formula	space group	system	observed	functional	remark	maximum zone-center phonon frequency (no LO-TO splitting) [1/cm]
AlInO$_3$	R32, no. 155	-	-	MACE-MPA-0+D3(BJ) (machine-learned potential)	without LO-TO splitting	672
hcp Ag	P6$_3$/mmc, no. 194	ε$_{biax}$ = +3% in the (0001) plane	-	PBE+D3(BJ)	without LO-TO splitting	183
CdO	F-43m	-	CdO (rocksalt, Fm-3m): highest zone-centre phonon 262 cm⁻¹ (infrared measurements)	MACE-MPA-0 (machine-learned potential)	without LO-TO splitting	309
In$_2$Ba$_3$O$_3$Se$_3$	Imm2, no. 44	-	-	MACE-MPA-0 (machine-learned potential)	without LO-TO splitting	573
InGa2Al3Sb6	Pm	-	-	DFT (PBEsol)	without LO-TO splitting	319
BN	F$\bar{4}$3m, no. 216	ε$_{biax}$ = -2% in the (001) plane	unstrained BN (F-43m): highest zone-centre phonon 1054 cm⁻¹	PBE+D4	without LO-TO splitting	1090
CuPt-ordered Ga$_{0.5}$Al$_{0.5}$As	R3m, no. 160	-	-	r2SCAN meta-GGA	without LO-TO splitting	364
CdHgSe2	P-4m2	+1% biaxial strain in the (001) plane, other dimensions held	-	DFT (PBEsol)	without LO-TO splitting	174
ordered Cd$_{0.5}$Hg$_{0.5}$Te	P$\bar{4}$m2, no. 115	-	-	PW91	without LO-TO splitting	135
1T-TiSe2	P-3m1	-0.5% biaxial strain in the (0001) plane	-	vdW-DF-cx	without LO-TO splitting	300
CsAu3AsCl	P3m1	on the lattice of CsAu3PCl	-	DFT (PBE)	without LO-TO splitting	251
ordered In$_{0.5}$Ga$_{0.5}$As	P3m1, no. 156	-	-	PET-OMat-S (machine-learned potential)	without LO-TO splitting	229
RuO2	P42/mnm	at 6 GPa	RuO2 (rutile, P42/mnm) at ambient pressure: highest zone-centre phonon 716 cm⁻¹ (single crystal, B2g, highest of Raman-active modes only, Raman scattering)	DFT (PBEsol)	without LO-TO splitting	747
B3 AlP	-	biaxially strained by +1.6% in the (001) plane, cell otherwise fixed	unstrained AlP (F-43m): zone-centre TO phonon 54.6 meV (300 K)	PET-OMat-S (machine-learned potential)	without LO-TO splitting	412
Cd$_4$Hg$_2$Se$_5$Te	P3m1, no. 156	-	-	Stillinger-Weber (force field)	without LO-TO splitting	254
AlBNSb	P$\bar{6}$m2, no. 187	-	-	PET-OMAD-S+D3(BJ) (machine-learned potential)	without LO-TO splitting	917
ordered Cd$_{0.5}$Mg$_{0.5}$S$_{0.5}$Se$_{0.5}$	P3m1, no. 156	-	-	DFT (PBE)	without LO-TO splitting	321
Cd2STe	P-4m2	-	-	WC	without LO-TO splitting	236
InLiPCl	R3m, no. 160	at 8 GPa	-	PBE+D3(BJ)	without LO-TO splitting	326
Na$_4$PNF$_2$	P3m1, no. 156	-	-	PET-MAD-S 1.6 (machine-learned potential)	without LO-TO splitting	1013
NiO	-	sheet, +1% biaxial strain in its plane	-	DFT (PBE)	without LO-TO splitting	410
AlScY$_2$O$_6$	P4/mmm, no. 123	-	-	MACE-MPA-0 (machine-learned potential)	without LO-TO splitting	807
WSSe	-	sheet, -1.6% biaxial strain in its plane	-	r2SCAN meta-GGA	without LO-TO splitting	426
CuPt-type In$_{0.5}$Ga$_{0.5}$P	-	ε$_{biax}$ = +3% in the (0001) plane	unstrained In0.5Ga0.5P (alloy, F-43m): highest zone-centre phonon 372 cm⁻¹ (infrared transmission)	DFT (PBEsol)	without LO-TO splitting	343
CoIrRuW	Pmmm, no. 47	-	-	DFT (PBEsol)	without LO-TO splitting	219
rock-salt HfC	Fm-3m	-2% uniaxial strain along [001]	-	DFT (PBE)	without LO-TO splitting	497
SnPb	I$\bar{4}$m2, no. 119	-	-	DFT (PBE)	without LO-TO splitting	98
cubic LuH$_2$	-	biaxially strained by +1.5% in the (110) plane, cell otherwise fixed	unstrained LuH2 (Fm-3m): highest zone-centre phonon 1200 cm⁻¹ (powder, Raman spectroscopy)	PET-OMAD-S (machine-learned potential)	without LO-TO splitting	1242
VNb$_4$N$_5$	R$\bar{3}$m, no. 166	-	-	PET-OMat-S (machine-learned potential)	without LO-TO splitting	522
hcp Cu	-	ε$_{biax}$ = +2% in the (0001) plane	-	DFT (PBE)	without LO-TO splitting	252
ZnSiO$_3$	Imm2, no. 44	-	-	rigid-ion Morse (force field)	without LO-TO splitting	972
SnS$_2$	-	freestanding sheet, uniaxial strain ε$_{xx}$ = +4%, x ∥ shortest lattice vector	-	r2SCAN+D3(BJ)	without LO-TO splitting	354